First-principles data

With PET-OMAD-S (machine-learned potential), we obtain for Ba2CuPd3Zn4 (C222) a mean atomic volume of 20.1 Å^3/atom.
With vdW-DF2, we obtain for monoclinic ordered Hf₀.₂₅Zr₀.₇₅N (No. 12) (under uniaxial strain of +0.75% in the [100] direction) a mean atomic volume of 12.8 Å^3/atom.
Calculations on BaGa4O7 (Pmn21) (-0.5% biaxial strain in the (001) plane) with DFT-PBEsol yield a mean atomic volume of 14.1 Å^3/atom.
With rVV10, we obtain for ScB2N3 (P-6m2) a mean atomic volume of 10.3 Å^3/atom.
With MACE-MPA-0 (machine-learned potential), we obtain for GaAlP2 (Cm) a mean atomic volume of 20.9 Å^3/atom.
With SevenNet-0 (machine-learned potential), we obtain for Mo₆Co₇ mu phase (under uniaxial strain of +0.8% in the [0001] direction) a mean atomic volume of 12.8 Å^3/atom. Experiment gives unstrained Mo6Co7 (R-3m) a volume of 12.90 Å³/atom (diffraction).
Calculations on NiAs-type MgTe (P63/mmc) (-1% uniaxial strain along [1-100]) with MACE-MPA-0+D3(BJ) (machine-learned potential) yield a mean atomic volume of 25.3 Å^3/atom. When unstrained MgTe (P63mc) is measured, the volume is 33.00 Å³/atom (diffraction).
Calculations on monoclinic Cd₂Hg₃ZnSe₆ (No. 8) (external pressure of 4 GPa) with Stillinger-Weber (force field) yield a mean atomic volume of 25.3 Å^3/atom.
Calculations on tetragonal TaCo₃Al₂ (No. 123) with MACE-MPA-0 (machine-learned potential) yield a mean atomic volume of 12.5 Å^3/atom.
Calculations on cubic La₆In₂C (No. 225) with DFT-r2SCAN yield a mean atomic volume of 30.8 Å^3/atom.
With AM05, we obtain for Li2MgCl4 (Cmmm) a mean atomic volume of 20.0 Å^3/atom.
With DFT-HSE06, we obtain for cubic double perovskite Ba₂ZnUO₆ a mean atomic volume of 14.8 Å^3/atom.
Calculations on PdSn3 (Pmmn) (+0.5% biaxial strain in the (001) plane) with MACE-MPA-0 (machine-learned potential) yield a mean atomic volume of 24.0 Å^3/atom. Experiment gives unstrained PdSn3 (Cmce) a volume of 22.45 Å³/atom (diffraction).
With DFT-r2SCAN, we obtain for orthorhombic WTiIr₂O₈ (No. 35) a mean atomic volume of 11.0 Å^3/atom.
With DFT-HSE06, we obtain for Zr2Rh2GaAl (P-6m2) a mean atomic volume of 16.4 Å^3/atom.
With DFT-PBEsol, we obtain for Cd6S2SeTe3 (P3m1) (-2.4% biaxial strain in the (10-10) plane) a mean atomic volume of 28.9 Å^3/atom.